phonons at Γ and the response to a field (r²SCAN) gives Mg2InSbN4 (space group Pc) (temperature: 900, bands: hse06, carriers: electrons, doping: 19) a static permittivity, as AMSET was given it of 9.5 and a polar phonon's effective energy of 78 meV.
r2SCAN gives LaAg4Ga2 (space group Cmmm) a density of 8.40 g/cm³, an energy above competing phases of 36 meV/atom, a cohesive energy of 3.33 eV/atom and a states at Fermi level of 0.45 per eV per atom.
r2SCAN predicts that the (101) surface of Fe8Ni (space group I4/mmm) has a surface energy of 2.54 J/m².
r²SCAN+U with the gap of HSE06, with independent particles predicts that CaMnO3 (calcium manganese oxide) (space group R-3) has a film's extinction coefficient k at 193 nm of 1.01 and a film's refractive index n at 193 nm of 2.27.
r2SCAN gives Fe2AlB2 MAB phase a bulk modulus of 231 GPa. When Fe2AlB2 (Cmmm) is measured, the bulk modulus is 162.4 GPa (298 K, mechanical resonance).
r²SCAN, with independent particles gives MgAu2Ga2 (space group P6_3/mmc) a film's extinction coefficient k at 193 nm of 1.57, a film's refractive index n at 193 nm of 0.85 and a thickness for an optical density of 3 at 193 nm of 73 nm.
vdW-DF3-opt2 gives Cs2N2Cl (space group C2/m) (remark: the magnetic order is undecided) a net magnetic moment of 0.03 μB per atom.
r2SCAN gives the (010) surface of CuCoS4 (space group P2_1/c) a work function of 5.15 eV.
derived from AMSET without the carriers' screening of phonons (r²SCAN's bands fitted to HSE06's, with spin-orbit coupling), and from the phonons' Boltzmann equation (r²SCAN+rVV10) predicts that ordered CuIn0.5Al0.5Te2 (space group I-4) has a peak figure of merit with holes at 600 K for the lattice scaled from 300 K of 0.311.
G0W0 with spin-orbit coupling gives CaInO(BO3) (space group Pnma) a computed band gap of 5.52 eV.
r²SCAN+U gives HfWO4 (space group I4_1/amd) a free path beyond which half of the heat is carried at 300 K by the Boltzmann equation in r2SCAN+U of 24.2 nm and a share of the heat-carrying phonons' scattering that is by four-phonon collisions at 300 K by the Boltzmann equation in r2SCAN+U of 4.9 %.
r²SCAN+rVV10 predicts that the (10-17) surface of Sc2N (space group R-3m) has a surface energy of 1.66 J/m².
r2SCAN predicts that La3BiTe2 (space group Cmmm) has a density of 6.94 g/cm³, an energy above competing phases of -1 meV/atom, a cohesive energy of 4.78 eV/atom and a states at Fermi level of 0.53 per eV per atom.
r2SCAN gives ordered Hg0.5Cd0.5O (space group C2/m) a net magnetic moment of 0.00 μB per atom.
r2SCAN predicts that orthorhombic dicalcium silicide (space group Pnma) (gap: HSE06, wavelength: 589, thickness: 500) has a computed Kane energy of the transition across the least direct gap of 0.00 eV.
r²SCAN+rVV10 predicts that the (0001) surface of Ni2Bi3 (space group R-3c) (spin-unpolarized) has a work function of 4.23 eV.
r2SCAN predicts that the (010) surface of Sr2Cu5Al5 (space group Amm2) has a surface energy of 1.07 J/m².
r2SCAN gives the (100) surface of FeCo3 (space group Fm-3m) a surface energy of 2.68 J/m².
Boltzmann equation in r²SCAN, with C's mass set to 3 predicts that Sc4C3 (space group I-43d) (temperature: 300, grain: 50, mass of: C, mass: 3.0) has a share of the lattice thermal conductivity that is tunnelling between modes at 300 K by the Boltzmann equation in r2SCAN, with one element's mass changed of 3.79 %, a share of the heat-carrying phonons' scattering that is by four-phonon collisions at 300 K by the Boltzmann equation in r2SCAN, with one element's mass changed of 11.8 %, a free path beyond which half of the heat is carried at 300 K by the Boltzmann equation in r2SCAN, with one element's mass changed of 29.4 nm, a lattice thermal conductivity along a at 300 K by the Boltzmann equation in r2SCAN, with one element's mass changed of 20.91 W/(m K), a lattice thermal conductivity along b at 300 K by the Boltzmann equation in r2SCAN, with one element's mass changed of 20.91 W/(m K) and a lattice thermal conductivity along c at 300 K by the Boltzmann equation in r2SCAN, with one element's mass changed of 20.91 W/(m K).
r2SCAN gives ordered AgIn0.5Ga0.5Te2 (space group I-4) a lattice thermal conductivity in its best direction at 300 K by the Boltzmann equation in r2SCAN of 1.72 W/(m K).
HSE06 predicts that Ag2SiS3 (space group Cc) has a computed band gap of 2.50 eV.
r²SCAN+rVV10 gives CuZn2GaS4 (space group I-42m) a volume of 18.9 Å³ per atom. In experiments on it, the volume is 19.03 Å³/atom (299 K, diffraction).
r2SCAN predicts that Th2C2Te (space group C2/c) has a volume of 21.9 Å³ per atom.
r2SCAN predicts that the (001) surface of Li2YTa2O7 (space group I4/mmm) (remark: perhaps lowered by a distortion) has a surface energy of 0.87 J/m².
r2SCAN gives the (01-12) surface of Ta6C3N (space group R3) a surface energy of 2.61 J/m².
r²SCAN+U predicts that Fe9Al7O24 (space group P1) (remark: the magnetic order is undecided) has a largest atomic moment of 3.91 μB, a magnetisation of 0.44 T and a lead of parallel spins over the best other order of -145 meV per magnetic atom.
G0W0@r²SCAN (with r²SCAN's spin-orbit coupling added) gives HfGeO4 (hafnium germanate) (space group I4_1/a) a computed least direct gap by G0W0 with spin-orbit coupling of 7.01 eV and a computed excess of the least direct gap over the band gap by G0W0 with spin-orbit coupling of 0.14 eV.
r²SCAN+U gives Mg2VO3 (space group P-3m1) a free path beyond which half of the heat is carried at 300 K by the Boltzmann equation in r2SCAN+U of 27.5 nm and a share of the heat-carrying phonons' scattering that is by four-phonon collisions at 300 K by the Boltzmann equation in r2SCAN+U of 7.1 %.
r2SCAN predicts that the (021) surface of HfTiN (space group Cmmm) has a work function of 4.08 eV.
r2SCAN predicts that Ag2HgSnTe3S (space group Cm) has an electron-phonon coupling λ with 0.1 holes per atom in r2SCAN of 0.33, a logarithmic mean energy of the phonons that couple with 0.1 holes per atom in r2SCAN of 5.3 meV, a superconducting temperature by anisotropic theory with 0.1 holes per atom in r2SCAN of 0.0 K and a superconducting temperature with 0.1 holes per atom in r2SCAN of 0.0 K.
r2SCAN predicts that Hf3O (space group R-3c) has a shear modulus of 85 GPa and a Young's modulus of 217 GPa.
Meep, on r²SCAN+rVV10 predicts that BaAg3Al2 (space group Cmcm) has a contrast of the mask's dense lines of 94.4 % and a mask's difference in best focus between two pitches of 15.9 nm.